Simulation summary

- CuPdTi4 in I422: PET-OMat-S (machine-learned potential) relative total energy (P4/mmm phase taken as zero) 132.7 meV/atom
- GeP4S7 in P-3m1: hybrid DFT (HSE06) (remark: doubtful: it includes the strain energy of another functional's geometry) formation energy per atom 0.17 eV per atom
- Hg3BeSeTe3 in Amm2, at 1 GPa: DFT (r2SCAN) (remark: doubtful: the gap is so narrow that the bands may be crossed or inverted) calculated minimum direct energy gap 0.095 eV
- Cd6TeS5 in P31m: DFT-PBEsol calculated electronic band gap 0.88 eV
- Ni2Co3Rh in Amm2: DFT-PBEsol lattice constant a 4.037 angstrom, b-axis length 7.546 angstrom, c-axis length 4.344 angstrom, crystallographic density Dx 9.964 g/cm3, average nearest-neighbor distance 2.474 angstrom, minimum distance from Ni to its nearest neighbors 2.467 angstrom
- TeOBr4 in I4/m: rev-vdW-DF2 atomic volume 26.8 Å^3/atom
- Cd6STe5 in P3m1: PET-MAD-S 1.6 (machine-learned potential) lowest optical phonon frequency at Γ (imaginary shown as negative) 14.23 1/cm
- AlIn4P3SbAs in Cc, P1 order with 100% unlike pairs: DFT (r2SCAN) atomic volume 26.8 Å^3/atom
- CaSr2B6O12 in R-3, on the lattice of Ba2CaB6O12: WC me* 0.56 m_e
- C3H3N7S3 in P-1: HSE06+D3(BJ) (remark: doubtful) me* 1.44 m_e
- Ag3Cr in I4/mmm: DFT-PBEsol atomic volume 16.3 Å^3/atom
- wurtzite MgS in P63mc: DFT-PBEsol atomic volume 22.5 Å^3/atom [observed: MgS (Fm-3m): volume 17.61 Å³/atom (diffraction)]
- isoferroplatinum (Pt3Fe), +1.6% uniaxial strain along [111]: DFT-PBEsol (remark: not the ground state) N(E) within ~0.2 eV of EF 1.187 states/eV per atom, average Fermi velocity 3.026 10⁵ m/s, spin polarisation of the electronic states near the Fermi level -42.96 %, highest spin moment of any atom 3.207 μB, E_strain 3.438 meV/atom, uniaxial stress σ (positive in tension) 4.867 GPa [observed: unstrained Pt3Fe (Cu3Au type, Pm-3m): ordered moment 3.3 μB (for Fe, 0 K, saturation moment)]
- Ag4HF3 in Pm-3m: DFT-PBEsol (remark: without LO-TO splitting) top zone-centre optical mode 278 1/cm
- PtSnVSe6 in Cm, spins ferromagnetic: rVV10 net magnetization 0.15 Bohr magnetons per atom
- Sn2CuNi2 in P3m1: DFT (r2SCAN) crystallographic density Dx 8.835 g/cm3, average nearest-neighbor distance 2.512 angstrom, lattice constant a 4.202 angstrom, c-axis length 5.143 angstrom, ⟨d⟩ from the Cu site to its 11 NNs 2.741 angstrom